HfOS (P213) was studied in PBE0@PBE, where its calculated E_g equals 4.78 eV. Within HSE06@PBE, Al4PSb3 (I-42m) is found to have a calculated E_g of 1.64 eV. the (11-20) YScIn2N4 surface (R-3m) (6.7-Å-thick slab) was studied in DFT-LDA, where its calculated E_g equals 0.28 eV. Within revTPSS, cubic CsPbBr3 (Pm-3m) is found to have a calculated E_g of 1.80 eV. Experiment gives SiC (P63mc) a band gap of 3.23 eV (4H, approximate). 4H-SiC (P63mc) was studied in DFT (PBE), where its calculated E_g equals 2.22 eV. Within hybrid DFT (HSE06), the (110) surface of YScN2 (P4/mmm) (21.3 Å film) is found to have a calculated E_g of 1.01 eV. the (010) ScAl3N4 surface (Cm) (8.1-Å-thick slab) was studied in DFT-LDA, where its calculated E_g equals 2.46 eV. Measurements on Li2CdGeS4 (Pmn21) find a band gap of 3.15 eV. wurtzite-stannite Li2CdGeS4 was studied in DFT (PBEsol), where its calculated E_g equals 2.28 eV. Within hybrid DFT (HSE06), Mg3Cd2O5 (R-3m) is found to have a calculated E_g of 3.12 eV. The (10-10) surface of KAgBr2 (P-3m1) (3.7 Å film) was studied in HSE06@PBE, where its calculated E_g equals 3.59 eV. Measurements on Hf (hcp, P63/mmc) find a band gap of 0 eV (a metal, no gap). Hf (Cmcm) was studied in r2SCAN+rVV10, where its calculated E_g equals 0.00 eV. Experiment gives bulk MgTe (β, wurtzite, P63mc) a band gap of 3.49 eV (direct). The (11-20) surface of wurtzite MgTe (P63mc) (11.4 Å film) was studied in HSE06@PBE, where its calculated E_g equals 3.44 eV. Within HSE06@PBE, Cd3ZnSe4 (Cm) is found to have a calculated E_g of 1.56 eV. As measured, GaP0.75As0.25 (alloy, F-43m) has a band gap of 2.12 eV (300 K, indirect, single-crystal epitaxial film, optical measurement). Within PBE0@PBE, Ga4P3As (Amm2) is found to have a calculated E_g of 2.67 eV. Within SCAN, Sb2ScFeO6 (R3m) (remark: not the ground state) is found to have a calculated E_g of 1.80 eV. the (100) CaBGeP surface (P4/nmm) (10.0-Å-thick slab) was studied in DFT-LDA, where its calculated E_g equals 0.00 eV.